Calculated properties

* PtS (P42/mmc): r²SCANh atomic volume 18.6 Å3/atom; vs experimental value: volume 18.36 Å³/atom (diffraction)